First-principles data

cubic ZrBaO3 (space group Pm-3m, cubic), at 4 GPa
functional: r2SCAN meta-GGA
remark: without LO-TO splitting
highest phonon wavenumber at q = 0 (without LO–TO splitting): 526 cm⁻¹
observed: ZrBaO3 (cubic perovskite, Pm-3m) at ambient pressure: highest zone-centre phonon 520 cm⁻¹ (ceramic, IR spectroscopy)